First-principles data

## Mn9Co8Al18As [C2/m]
r²SCAN results
max. atomic moment: 3.16 μB
saturation magnetization: 0.58 T
modulus of the electron spin polarization P(EF): 20 %
energy of the lowest non-ferromagnetic order relative to the ferromagnetic state: 22 meV per magnetic atom

## Gd4SiS3 [I4/mmm]
r²SCAN results
formation energy per atom: -2.0 eV/atom

## tetragonal La₄Sn₂O [I4/mmm]
r²SCAN+rVV10 results
magnetic moment per atom: 0.2 μB per atom

## cubic CaY₂O₄ [Fd3̄m]
r²SCAN, harmonic results
lowest Γ-point optical phonon frequency (r2SCAN, negative if imaginary): 94 cm⁻¹
highest zone-centre mode frequency from r²SCAN, neglecting LO–TO splitting: 561 cm⁻¹
lowest r2SCAN phonon frequency at zone-boundary points q = G/2 (negative if imaginary): 74 cm⁻¹
frequency of the most unstable phonon mode from r2SCAN (negative, or 0 if all modes are stable): 0 cm⁻¹
maximum phonon frequency (r2SCAN): 588 cm⁻¹
r²SCAN mean phonon frequency: 308 cm⁻¹

## CaTa2O6 [P-31m]
r²SCAN+rVV10 results
formation energy per atom: -3.3 eV/atom

## tetragonal Ag₃InGa₂Te₆(110) [I4̄]
HSE06, as a correction to r²SCAN+rVV10 results
ionisation potential at the HSE06 level: 5.38 eV
HSE06 electron affinity of the most stable surface: 4.08 eV

## monoclinic Lu₂ZrO₅ [C2/c]
G0W0 from r²SCAN (with r²SCAN's spin-orbit coupling added) results
calculated min. direct gap (G0W0, incl. SOC): 6.52 eV
calculated difference between the direct and fundamental band gaps (G0W0+SOC): 0.09 eV

## monoclinic BaBi₂O₄(312̄) [C2/c]
r²SCAN results
specific surface energy: 0.2 J/m²

## tetragonal Mn₃Co₄Al [I4/mmm]
r²SCAN results
lowest formation energy of an AB + BA antisite defect pair: -0.28 eV

## orthorhombic Y₃ZnC₃ [Pmma]
r²SCAN+D4 results
atomic volume: 18 Å3/atom

## orthorhombic Mg₅HfPt₆ [Cmmm]
r²SCAN results
crystal density: 12.74 g cm⁻³
signed distance to the hull of all other phases (positive above): 1 meV atom⁻¹
cohesive energy per atom: 5.05 eV/atom
density of states at the Fermi level: 0.23 per eV per atom

## monoclinic ScB₃O₆ [C2]
r²SCAN results
formation energy per atom: -2.9 eV/atom

## monoclinic Ag₈Au(BC₄N₄)₇(CN)₄ [Cm]
HSE results
calculated band gap: 4.2 eV

## hexagonal LaPtIn [P6̄2m]
r²SCAN+rVV10 results
bulk modulus B0: 98 GPa

## rhombohedral La₂AgAl₃ [R3̄m]
r²SCAN results
magnetic moment per atom: 0.0 μB per atom

## hexagonal SrPt₃Cu₂(202̄1) [P6/mmm]
r²SCAN results
WF: 4.0 eV

## monoclinic In₂Te₂Se [Cc]
HSE results
calculated band gap: 1.7 eV

## inverse perovskite Sr₃GeO [Pnma], start: HSE06
G0W0 from HSE06 with spin-orbit coupling results
calculated band gap: 1.1 eV

## tetragonal AgMg₂AlS₄ [I4̄2m]
HSE results
calculated band gap: 3.6 eV

## tetragonal CaNb₂Ir₂ [I4/mmm]
r²SCAN+rVV10 results
crystal density: 9.93 g cm⁻³
signed distance to the hull of all other phases (positive above): 21 meV atom⁻¹
cohesive energy per atom: 6.69 eV/atom
density of states at the Fermi level: 0.53 per eV per atom

## cubic NaAg₃HfS₄ [P4̄3m]
r²SCAN results
calculated band gap: 1.7 eV

## α-GeSe [Pnma]
r²SCAN+rVV10 results
atomic volume: 24 Å3/atom
expt.: volume = 22.91 Å³/atom (diffraction)

## tetragonal YCuGa₃(112) [I4̄m2]
the study of adsorption in HSE06+D4 (starting from r²SCAN's structures) results
adsorption energy ΔE_S calculated with HSE06+D4: -1.83 eV

## Zr4SnSi7 [P-1]
r²SCAN results
crystal density: 5.35 g cm⁻³
signed distance to the hull of all other phases (positive above): 103 meV atom⁻¹
cohesive energy per atom: 5.45 eV/atom
density of states at the Fermi level: 0.21 per eV per atom